crystal & symmetry & system & method & remark & result & observed \\
\hline
TiWRuNi & P4mm & - & PET-OMat-S (machine-learned potential) & - & elastic stiffness constant C$_{44}$ 87.17 GPa; Voigt-Reuss-Hill Poisson ratio ν$_{VRH}$ 0.336; v$_{L}$ (polycrystal) 5.220 km/s; speed of sound (shear waves, polycrystal) 2.595 km/s; Debye temperature from elastic constants 357.1 K & - \\
Ca$_{2}$TiMnO$_{6}$ & P4/mmm & - & r2SCAN & not the ground state & calculated energy gap 0.00 eV & - \\
MgScGaO$_{4}$ & R3m & - & PBE & - & CBM effective mass 0.42 m0 & - \\
AuZn & Pm-3m & on the lattice of CuZn & PBEsol & - & incompressibility 401 GPa & - \\
Sr2ZrTiO6 & P4/mmm & - & MACE-MPA-0+D3(BJ) (machine-learned potential) & - & V/N 13.3 Å³/atom & - \\
RuIn$_{3}$ & P4$_{2}$/mnm & under uniaxial strain of -1.5% in the [110] direction & SevenNet-l3i5 (machine-learned potential) & - & strain energy per atom 1.466 meV/atom; uniaxial stress σ (positive in tension) -1.359 GPa & - \\
TiSiC$_{2}$ & R3m & - & LDA & - & hole effective mass m$_{h}$* harmonically averaged over directions 1.357 m0 & - \\
Ge3Si7 & Imm2 & +1.6% biaxial strain in the (001) plane & optB86b-vdW & doubtful: it includes the strain energy of another functional's geometry & strain energy per atom 0.330 meV/atom & - \\
MoPBr & P-6m2 & pressure: 6 GPa & LDA & - & V/N 16.5 Å³/atom & - \\
TaNbCN & R3m & - & LDA & doubtful: it includes the strain energy of another functional's geometry & total energy with respect to the R-3m configuration with 25% unlike-atom pairs -6.612 meV/atom & - \\
Cu$_{2}$ZrP$_{2}$ & P-3m1 & under uniaxial strain of +1.2% in the [0001] direction & PBEsol & doubtful & uniaxial stress σ (positive in tension) 2.494 GPa & - \\
nevskite (bismuth monoselenide) & - & (0001) biaxial strain, ε = -1.6% & PET-MAD-S 1.6+D3(BJ) (machine-learned potential) & - & V/N 29.7 Å³/atom & unstrained BiSe (Fm-3m): volume = 26.87 Å³/atom (diffraction) \\
Sc$_{2}$InN$_{3}$ & Immm & - & r2SCAN & - & V/N 11.9 Å³/atom & - \\
TaTe2 & P63/mmc & - & PBE+D3(BJ) & - & V/N 25.6 Å³/atom & TaTe2 (C2/m): volume = 26.32 Å³/atom (diffraction) \\
gray antimony (Sb) & - & (0001) biaxial strain, ε = -1.5% & PBEsol & - & perpendicular strain ε$_{⊥}$ along the (0001) normal 1.768 % & - \\
GaSc3N4 & C2/m & - & PET-OMAD-S (machine-learned potential) & - & formation energy -1.58 eV/atom & - \\